Simulation summary

Compound & Space group & System & Theory & Remark & net magnetic moment μ [Bohr magnetons per atom] & lab value \\
\hline
Ti2Si2O7 & C2/m, monoclinic & - & PBEsol & - & 0.18 & - \\
XA-type Fe2CoSi & - & +1% biaxial strain in the (001) plane & HSE06 & doubtful: the run may have ended in a false, metastable or unconverged electronic or spin state & 1.56 & unstrained Fe2CoSi (inverse Heusler Xa (Hg2CuTi type), F-43m): saturation moment per atom 1.248 μB \\